Calculated properties

1. Mg2SnGeO6 [#146]: rigid-ion Morse (force field) atomic volume 10.5 A^3/atom
2. HfZrMo4N6 [P312], +0.5% biaxial strain in the (0001) plane: PET-OMAD-S (machine-learned potential) atomic volume 10.5 A^3/atom
3. CsNa2CuSe2 [#99]: PBEsol atomic volume 30.4 A^3/atom
4. cubic gallium monoarsenide, uniaxial strain ∥ [111]: -3%: revPBE atomic volume 24.0 A^3/atom [experiment: unstrained GaAs (F-43m): volume 22.59 Å³/atom (diffraction)]
5. YFe4Al8 [#139], (001) plane strained biaxially by -1.6%: PBEsol atomic volume 13.8 A^3/atom
6. HfZrNbN3 [P-3m1]: PBEsol atomic volume 11.2 A^3/atom
7. MgZn5Se3Te3 [#156]: PBEsol atomic volume 25.8 A^3/atom
8. MgCu4Sn [#216]: r2SCAN atomic volume 14.2 A^3/atom
9. Ir2PtNiSi4 [#6], (001) plane strained biaxially by -2%: PBEsol atomic volume 13.6 A^3/atom
10. PbGeSSe [#6]: rev-vdW-DF2 atomic volume 25.5 A^3/atom
11. HfTaWC3 [#15]: PET-MAD-S 1.6 (machine-learned potential) atomic volume 11.2 A^3/atom
12. Ti2TaVSi4 [Pmmm], +1.5% uniaxial strain along [010]: PBEsol atomic volume 14.2 A^3/atom
13. In2Al2AsSb3 [Imm2], at 1 GPa: PBEsol atomic volume 24.2 A^3/atom
14. ordered Sc0.5Al0.5N [#156]: PET-OMat-S (machine-learned potential) atomic volume 12.6 A^3/atom
15. sodium iodide [#225]: PBEsol atomic volume 32.7 A^3/atom [experiment: volume 33.90 Å³/atom (diffraction)]
16. V2WCN2 [Pm]: SevenNet-l3i5 (machine-learned potential) atomic volume 10.1 A^3/atom
17. TiSi5C6 [#146]: PET-OMAD-S (machine-learned potential) atomic volume 10.8 A^3/atom
18. Co4HfZrSi4 [#65], under 10 GPa: PET-OMat-S (machine-learned potential) atomic volume 12.8 A^3/atom
19. 21R-carborundum [#160]: LDA atomic volume 10.1 A^3/atom [experiment: SiC (P3m1): volume 10.35 Å³/atom (diffraction)]
20. Ta2NbN3 [#189], (0001) plane strained biaxially by -1.5%: PBEsol atomic volume 10.4 A^3/atom
21. Li2RhAlO4 [#164]: optB86b-vdW atomic volume 10.8 A^3/atom
22. HfSnO4 [#18]: PET-OMat-S (machine-learned potential) atomic volume 12.4 A^3/atom
23. Hf2ZrVO8 [#25]: PET-OMat-S (machine-learned potential) atomic volume 11.0 A^3/atom
24. hafnium germanate [#65]: PBEsol atomic volume 10.9 A^3/atom [experiment: HfGeO4 (I41/a): volume 10.34 Å³/atom (diffraction)]